{"formula": "Cd2PI", "case": "sheet, on the lattice of Cd2AsI", "xc": "PBE", "remark": "doubtful", "EA [eV]": 3.92}
{"formula": "Rb2S3", "sg": "Cmc21", "case": "on the lattice of Cs2S3", "xc": "PBEsol", "CBM effective mass [m₀]": 0.67}
{"formula": "AgBrSeSr", "sg": "No. 129", "xc": "HSE06@PBE", "computed Eg^dir [eV]": 1.494}
{"formula": "MgZnCl4", "case": "sheet", "xc": "MS2", "ionization potential (IP) [eV]": 8.09}
{"formula": "carbon", "sg": "No. 227", "case": "(001) biaxial strain, ε = -0.5%", "xc": "SCC-DFTB (tight binding)", "cell volume per atom [Å3/atom]": 5.6, "measured": "unstrained C (Fd-3m): volume = 5.67 Å³/atom (323 K, diffraction)"}
{"formula": "dhcp Al", "sg": "P63/mmc", "case": "+3% biaxial strain in the (0001) plane, other dimensions held", "xc": "EAM (force field)", "remark": "without LO-TO splitting", "top zone-centre optical mode [cm⁻¹]": 286}
{"formula": "Al3SbAs2", "sg": "I-4m2", "xc": "r2SCAN+rVV10", "compression modulus [GPa]": 71}
{"formula": "ErMo4Nb", "sg": "No. 216", "xc": "PET-OMat-S (machine-learned potential)", "compression modulus [GPa]": 181}